First-principles data

| formula | symmetry | case | lab value | method | work function φ [eV] |
|---|---|---|---|---|---|
| Ni2In3 intermetallic | P-3m1, No. 164 | (10-10) facet, slab thickness = 11.3 Å | - | DFT (PBEsol) | 4.47 |
| 6R-TaS2 | R3m | sheet, 3 layers | TaS2 (P63/mmc): work function 5.6 eV | PBE+D3(BJ) | 5.92 |